Computed values

According to r2SCAN+rVV10, CdIBr in P-3m1 has a cell volume per atom of 32.2 Å3/atom. At the DFT code (PBEsol) level, Cu: the Cu(111) surface with 1 O and 1 Si added, structure 1ed6ea shows an E_rel (start = 0) of -0.02 eV. According to GGA-PBEsol, ZrPtAu in Pnma has a cell volume per atom of 17.6 Å3/atom. According to r2SCAN+rVV10, Ga2I3 in P21/c has an electron effective mass m* of 2.47 m_0. According to r²SCAN, the (10-11) surface plane of Ba2SrPd2 in R-3 has a surface energy γ of 0.43 J/m2. According to r²SCAN, NdPtSb in P63/mmc has an E_form of -1.25 eV/atom. According to GGA-PBE, WSi in P4/nmm has a net magnetization of 0.00 μB/atom. According to HSE, Cs4GeO4 in P-1 has a computed minimum vertical gap between the valence and conduction bands of 4.27 eV. In the lab, ZrTe5 (Cmcm) shows an optical gap of 0.03 eV (single crystal, 3e+16 carriers per cm³, low-carrier sample A, absorption onset well above the 6 meV band gap, optical conductivity). According to GGA-PBE, ZrTe5 (zirconium pentatelluride) in Cmcm has a computed band gap of 0.00 eV. Experimentally, ZrP (Fm-3m) has a density of 5.43 g/cm³ (α, X-ray). At the r2SCAN+rVV10 level, ZrP in Fm-3m shows a crystal density of 5.52 g/cc, an energy relative to competing phases of 43 meV per atom, an E_coh of 6.29 eV/atom and a DOS at the Fermi level of 0.45 per eV per atom. At the r²SCAN level, Hf2PdPt5 in P-62m shows a crystal density of 18.62 g/cc, an energy relative to competing phases of 26 meV per atom, an E_coh of 6.74 eV/atom and a DOS at the Fermi level of 0.16 per eV per atom. According to GGA-PBEsol, the GaSb system at a strain level of +1.8 percent has an energy of formation from the binary constituents of 0.0 meV per atom. According to our DFT code (PBEsol), Si: the Si(001) surface with 1 Ge, 1 O, 1 Si and 3 H added, structure 38c8ba has an E_rel (start = 0) of -3.40 eV. Experiment gives Mg2V2O7 (P-1) a volume of 12.13 Å³/atom (diffraction). At the r²SCAN level, triclinic magnesium pyrovanadate shows a cell volume per atom of 12.1 Å3/atom. According to GGA-PBE, Li2IrGa in F-43m has an E_form of -0.42 eV/atom. At the optB86b-vdW level, Nb2Se in P4/nmm shows a net magnetization of 0.00 μB/atom. According to HSE (25% exact exchange in Si, 33% in Ge) defect energies with mass action, Ge, doped with 10^19.91 cm⁻³ Ga, grown at 760 °C with 10^−1 bar of hydrogen, annealed at 300 °C (remark: an upper limit) has a base-10 logarithm of the compensating charge per cubic centimeter of 12. According to r2SCAN (on a learned potential's structures, which DFT didn't relax again where its forces were small, with any size correction from that potential's own relaxations), NaCuO2 (sodium cuprate(III)) in Cmcm (ion: Na, by: vacancy, directions: 1) has a Na vacancy migration barrier of 0.01 eV. According to GGA-PBEsol, Pt on 3-plane Si on GaAs(110) has an interfacial work of separation of 2.59 J/m2. According to r²SCAN, ordered K0.5Na0.5HgF3 in Pmc21 has a cell volume per atom of 16.0 Å3/atom. According to VASP (PBEsol), 400 °C-annealed InAs with a GaAs content of 47% and magnesium doping of 10^16.1 cm⁻³ (growth conditions: 500 °C, anion share 0.2, 10^−1 bar hydrogen) (remark: an upper limit) has a base-10 logarithm of the compensating charge per cubic centimeter of 12. At the r²SCAN level, RbAl(HPO3)2 in P-3m1 shows a r2SCAN-calculated ε_inf of 2.35. According to optB86b-vdW, TlBiF8 in Cmmm has an E_form of -1.84 eV/atom. At the r²SCAN level, the (001) surface plane of AcCu in Pnma shows a surface energy γ of 0.83 J/m2.